Calculated properties

NiIn₄Ag [P4/mmm] by r2SCAN -> atomic volume 21 Å3/atom
MgPbS₂ [C2/m] by PBEsol -> atomic volume 22 Å3/atom
RbKCd₂As₂ [P3̄m1] by PBEsol -> atomic volume 30 Å3/atom
Hf₃ZrPd₂ [P4mm] by r2SCAN -> atomic volume 19 Å3/atom
orthorhombic lutetium orthoaluminate by PBEsol -> atomic volume 10 Å3/atom
La5Si2O12 [C2/m] by PBEsol -> atomic volume 14 Å3/atom
NbAu6Zn [P4/mmm] by PBEsol -> atomic volume 17 Å3/atom
zinc monoselenide [Pmmn] by PET-OMat-S+D3(BJ) (machine-learned potential) -> atomic volume 24 Å3/atom [experimental value: ZnSe (F-43m): volume = 22.76 Å³/atom (diffraction)]